strontium zinc oxide (SrZnO2) in R-3m, at 3 gigapascals | PET-OMAD-S (machine-learned potential) | lowest optical phonon at the zone centre (negative if imaginary) 135.3 cm⁻¹
intermetallic CaMgIn in P4/nmm | r2SCAN meta-GGA | volume 27.9 Å³/atom
ordered Mg0.2Cd0.8Se in R3m, -2.4% (0001) biaxial strain | HSE06 hybrid DFT | calculated band gap 1.70 eV
ordered Hf2In0.5Al0.5 in P-6m2 | PET-OMat-S (machine-learned potential) | elastic constant C44 49.81 GPa | Poisson's ratio (Hill average) 0.289 | longitudinal speed of sound in a polycrystal 3.930 km/s | transverse speed of sound in a polycrystal 2.140 km/s | elastic Debye temperature 258.1 K
intermetallic Ta6ZnGa2Al3 in C2 | r2SCAN meta-GGA | mean distance from Zn to its 11 nearest neighbours 2.782 Å | mean distance from Ga to its 11 nearest neighbours 2.794 Å
SnK4GeSe2Te2 in Pm | BEEF-vdW | calculated band gap 0.94 eV
Ge2BiSbSe5 in Cm | LAK (remark: doubtful: it includes the strain energy of another functional's geometry) | formation energy -0.13 eV/atom
scandium zirconium vanadium antimonide (ScZrV2Sb2) in I4mm | SCAN+rVV10 | calculated band gap 0.00 eV
ordered Zr0.5Ti0.5C in P-3m1, fixed ZrTiN2 cell | AM05 | calculated band gap 0.00 eV
intermetallic Mg2AgHg3 in R-3m | PET-MAD-S 1.6 (machine-learned potential) | elastic constant C11 53.73 GPa | elastic constant C12 52.39 GPa | elastic constant C13 46.15 GPa | elastic constant C33 98.50 GPa | elastic constant C44 9.11 GPa | highest zone-centre vibration of the computed cell 209.6 cm⁻¹
barium nickel sulfide (BaNiS3) in P63/mmc | DFT (PBEsol) | calculated band gap 0.00 eV
sodium beryllium nitride (NaBeN) in P63/mmc | DD-RSH-CAM | calculated band gap 3.00 eV
Ga2In2NSb3 in P3m1 | SCAN+rVV10 | calculated band gap 0.00 eV
Sr3PBr3 in Pm-3m | HSE06 hybrid DFT | calculated smallest direct gap 2.320 eV | hole mass (harmonic mean over directions) 0.439 m_e | shear modulus (Hill average) 21.05 GPa | Young's modulus (Hill average) 52.06 GPa | elastic constant C11 78.62 GPa | elastic constant C12 10.10 GPa
magnesium platinum arsenide (MgPtAs) in F-43m | AM05 | formation energy -0.57 eV/atom
In5N2P2As in R3m, +0.8% (0001) biaxial strain | r2SCAN meta-GGA | density of states within about 0.2 eV of the Fermi level 0.072 states/eV per atom | energy relative to the unstrained cell 1.283 meV/atom | mean in-plane stress, positive in tension 1.141 GPa
ordered SnS0.5Se1.5 in Pm | DD-RSH-CAM+SOC | calculated band gap 1.48 eV
SbAsO4 in I41md | PBEsol+SOC | calculated smallest direct gap 1.719 eV
AlB2-type HfB2, +1.5% (10-10) biaxial strain | r2SCAN meta-GGA | volume 10.1 Å³/atom; vs expt.: unstrained HfB2 (P6/mmm): volume = 9.90 Å³/atom (diffraction)
InGaSSe in P3m1, +0.75% biaxial strain in the (0001) plane | rev-vdW-DF2 | calculated band gap 0.27 eV
cadmium zinc tungsten oxide (CdZn3W4O16) in P2, fixed MgZn3W4O16 cell | HSE06 hybrid DFT | calculated smallest direct gap 4.455 eV
ZrSSe in P3m1, +3% (0001) biaxial strain | PBEsol on HSE06 bands with spin–orbit coupling | electron mobility at 300 K (mean over directions) 14.04 cm²/(V s) | electron mobility at 300 K (in the strained plane, on average) 18.77 cm²/(V s) | electron mobility at 300 K (normal to the strained plane) 4.581 cm²/(V s) | hole mobility at 300 K (mean over directions) 31.83 cm²/(V s) | hole mobility at 300 K (in the strained plane, on average) 18.83 cm²/(V s) | hole mobility at 300 K (normal to the strained plane) 57.83 cm²/(V s)
intermetallic YCu2Al3 in P6/mmm, +4.5% shear, axes [0001] and [11-20] | r2SCAN+SOC | density of states within about 0.2 eV of the Fermi level 0.240 states/eV per atom | energy relative to the unstrained cell 9.031 meV/atom | shear stress 3.899 GPa
SnW3S7Se in P3m1 | rVV10 | calculated band gap 0.00 eV
niobium titanium germanide (NbTi3Ge2) in I4mm | PET-OMAD-S (machine-learned potential) | bulk modulus 137 GPa
titanium zinc indium nitride (Ti4ZnInN2) in P-6m2 | HSE06 hybrid DFT | calculated band gap 0.00 eV
Hg5MgSe4Te2 in P3m1, -2% (0001) biaxial strain | DFT (PBEsol) | energy relative to the unstrained cell 5.962 meV/atom | mean in-plane stress, positive in tension -1.583 GPa
Sc2MnAuC in P4/mmm, at 4 GPa | MACE-MPA-0 (machine-learned potential) (remark: not the ground state; without LO-TO splitting) | highest zone-center phonon frequency 600 cm-1
Pd2In2Sn in P-3m1 | DFT (PBEsol) | phonon-limited resistivity at 300 K 12.0 μΩ cm
MgPb2SSe2 in Imm2, +0.75% strain applied along the [100] axis | DFT (PBEsol) (remark: doubtful) | mean electronic relative permittivity 13.70 | long-wavelength refractive index (mean over directions) 3.702
intermetallic IrSn2 in I4/mcm | optB86b-vdW | volume 20.1 Å³/atom; vs expt.: IrSn2 (Fm-3m): volume = 21.22 Å³/atom (diffraction)
YSF in Pnma | DFT (PBEsol) | volume 18.7 Å³/atom; vs expt.: YSF (P63/mmc): volume = 19.88 Å³/atom (diffraction)